First-principles data

NaMgSiTeSe2 (space group C2/m)
functional: r²SCAN
volume: 25.4 Å³ per atom

arsenolite (As4O6) (space group Fd-3m)
functional: r²SCAN+rVV10
volume: 16.2 Å³ per atom
expt.: volume = 16.98 Å³/atom (diffraction)

hafnium tin osmium oxide (Hf18Sn5OsO48) (space group C2)
functional: r²SCAN
remark: the magnetic order is undecided
magnetic moment: 0.03 μB per atom

La4CuAlAs2F2 (space group P63/mmc), (0001) surface
functional: r²SCAN
work function: 1.69 eV

(210)-oriented BeSb2O6 surface (space group P42/mnm)
functional: r²SCAN
surface energy: 1.27 J/m²

MgSc2HfTe6 (space group Fdd2)
functional: r²SCAN+rVV10
magnetic moment: 0.00 μB per atom

lead lanthanum copper oxide (PbLa7Cu16O32) (space group P1)
functional: HSE06
calculated band gap: 1.65 eV

Ti2SiC (space group P63/mmc)
functional: r²SCAN+rVV10
volume: 12.8 Å³ per atom

(110)-oriented intermetallic NiPt4Ga2 surface (space group Ibam)
functional: r²SCAN
remark: on (110), O next to Ga, H to Pt
barrier to splitting gaseous H2O in r2SCAN: 0.15 eV
barrier to splitting adsorbed H2O in r2SCAN: 0.64 eV
transition-state energy for splitting H2O in r2SCAN: 0.15 eV

nickel boride (Ni6B5) (space group Pnma)
functional: r²SCAN
volume: 8.1 Å³ per atom

InSnBr4 (space group C2/m)
functional: r²SCAN
volume: 36.0 Å³ per atom

ordered Rb0.5Li0.5Sn (space group I41/acd)
functional: r²SCAN+rVV10
density: 3.57 g/cm³
cohesive energy: 2.64 eV/atom